compound	symmetry	case	theory	remark	result	measured
C8H5BrN2O6	P-1	-	rVV10	-	B_0 14 GPa	-
ordered PbSe0.5Te0.5	Pmn21	using the Sn2SeTe cell parameters	HSEsol	-	computed E_g (direct) 0.456 eV	unstrained PbSe0.5Te0.5 (alloy, Fm-3m): band gap 0.3 eV (300 K, optical gap)
vanadium platinum boride (V3PtB4)	Pmmm	biaxially strained by -1.5% in the (001) plane	PET-OMAD-S (machine-learned potential)	-	strain energy 4.910 meV/atom; avg. in-plane stress (+ = tension) -5.705 GPa	-
Cs2Na2Mg4Sb3As	I4mm	-	PBEsol	-	directionally averaged hole effective mass (harmonic mean) 0.488 m₀; modulus of rigidity (Hill average) 9.04 GPa; modulus of elasticity (Hill average) 23.32 GPa; elastic stiffness coefficient c11 44.39 GPa; elastic stiffness coefficient c12 12.18 GPa	-
InGaAl4Sb4P2	Cm	-	r²SCAN	-	atomic volume 27.0 Å³ per atom	-
Cu2CaSiS3Se	Cm	-	r²SCAN	-	B_0 67 GPa	-
nitronium nitrate (N2O5)	-	1 GPa	LMBJ	-	computed band gap 2.68 eV	-
AsFI2	Cm	-	rev-vdW-DF2	-	lowest zone-centre optic mode frequency (negative when imaginary) 28.08 1/cm	-
NiO2F	C2221	-	RPA@r²SCAN	doubtful: it includes the strain energy of another functional's geometry	E_f -0.71 eV atom⁻¹	-
cesium actinium sulfide (CsAcS2)	P63/mmc	-	HSE06	-	elastic stiffness coefficient c33 56.15 GPa; elastic stiffness coefficient c44 15.48 GPa; ν_H 0.272; longitudinal wave velocity of the polycrystalline aggregate 3.458 km/s; polycrystalline shear wave velocity 1.934 km/s; Debye temperature (elastic) 196.1 K	-
cesium indium bismuth bromide (Cs2InBiBr6)	Fm-3m	-	TASK	-	computed band gap 1.69 eV	-
silver aluminum selenide (AgAlSe2)	Pna21	-	PBEsol	-	atomic volume 24.1 Å³ per atom	AgAlSe2 (I-42d): volume 23.83 Å³/atom (diffraction)